First-principles data

Crystal & Symmetry & Functional & Total magnetic moment per atom [μB per atom] & measured \\
\hline
B20 MnSi & P213 & WC & 0.4 & saturation moment per atom 0.2 μB (cubic B20, single crystal, SQUID magnetometry) \\